PET-OMat-S (machine-learned potential) gives Ga₂Y (P6/mmm) a cell volume per atom of 21.1 Å³/atom. Measurements on it find a volume of 21.05 Å³/atom (diffraction). SevenNet-l3i5 (machine-learned potential) gives Ag a cell volume per atom of 18.1 Å³/atom. Measurements on it find a volume of 16.87 Å³/atom (diffraction). PBE gives TaHf₃C₄ (Pm3̄m) a cell volume per atom of 12.2 Å³/atom. PBE predicts that Ga2PN (P3m1) has a cell volume per atom of 16.5 Å³/atom. PET-OMat-S (machine-learned potential) predicts that GaN (biaxial ε_∥ = -0.8%, (112̄0) plane) has a cell volume per atom of 11.6 Å³/atom. Experimentally, unstrained GaN (P63mc) has a volume of 11.52 Å³/atom (diffraction). PBEsol gives AgPt (P4/mmm) a cell volume per atom of 15.7 Å³/atom. optB88-vdW predicts that rutile ZnF2 (P42/mnm) has a cell volume per atom of 12.0 Å³/atom. Measurements on it find a volume of 11.56 Å³/atom (293 K, diffraction). PBEsol predicts that Cu3Au-type Rh₃Hf has a cell volume per atom of 14.7 Å³/atom. In the lab, it shows a volume of 14.96 Å³/atom (diffraction). PET-OMAD-S (machine-learned potential) predicts that antiperovskite Sr₃NSb has a cell volume per atom of 27.0 Å³/atom. optB88-vdW gives AsAlNP (Pmm2) a cell volume per atom of 16.1 Å³/atom. PBEsol gives FeSi-type RuSi (P213) a cell volume per atom of 12.9 Å³/atom. PET-OMAD-S (machine-learned potential) predicts that AlCu₂Ru (Fm3̄m) has a cell volume per atom of 12.5 Å³/atom.